GGA-PBEsol gives AlSb (-1.5% biaxial strain parallel to (110)) (remark: without LO-TO splitting) a maximum zone-center phonon frequency (no LO-TO splitting) of 321 cm^-1. Experimentally, unstrained AlSb (F-43m) has a highest zone-centre phonon of 319 cm⁻¹ (infrared reststrahlen reflectivity).
SevenNet-0 (machine-learned potential) predicts that tetragonal Hf$_2$NTiV (No. 123) (remark: without LO-TO splitting) has a maximum zone-center phonon frequency (no LO-TO splitting) of 432 cm^-1.
GGA-PBEsol gives ZrTaV4 (F-43m) (remark: without LO-TO splitting) a maximum zone-center phonon frequency (no LO-TO splitting) of 315 cm^-1.
GGA-PBEsol gives CTGS (Ca$_3$Ga$_3$O$_{14}$Si$_2$Ta) (remark: without LO-TO splitting) a maximum zone-center phonon frequency (no LO-TO splitting) of 974 cm^-1.